Computed values

PBE run on InGa2AlO6 (indium gallium aluminum oxide) [Cm, no. 8] (remark: doubtful) finished: hole eff. mass (directional harmonic avg.) = 3.765 mₑ
MS2 run on In2Ge2O7 (indium digermanate) [Fd-3m, no. 227] finished: electron band mass = 0.17 mₑ
AM05 run on VCoSi (vanadium cobalt silicide) [F-43m, no. 216], +1% uniaxial deformation along [001] finished: average volume per atom = 13 Å³ per atom; vs expt.: unstrained VCoSi (Pnma): volume 12.23 Å³/atom (293 K, diffraction)
r²SCAN run on B3SbAs2 [Imm2] finished: ρ_calc = 5.571 g cm⁻³, mean NN distance = 2.099 angstrom, a-axis lattice constant = 3.494 angstrom, lattice constant b = 10.48 angstrom, lattice parameter c = 4.949 angstrom, average nearest-neighbor distance at the 4-coordinate Sb site = 2.248 angstrom
PBE run on Pb5STe4 [I4/mmm, no. 139], applied [001]–[100] shear of +1.12% (remark: doubtful) finished: electron band mass = 0.18 mₑ
PET-OMAD-S (machine-learned potential) run on ZrTaNb2N4 (zirconium tantalum niobium nitride) [R-3m, no. 166] finished: average volume per atom = 11 Å³ per atom
LDA run on L10 MnGa [P4/mmm, no. 123], (001) in-plane biaxial strain of +0.5% finished: magnetization M = 1.3 Bohr magnetons per atom
PBEsol run on SnSiO4 [Cmmm, no. 65], (010) in-plane biaxial strain of +1% finished: largest Sn–ligand distance in the first coordination shell = 2.076 angstrom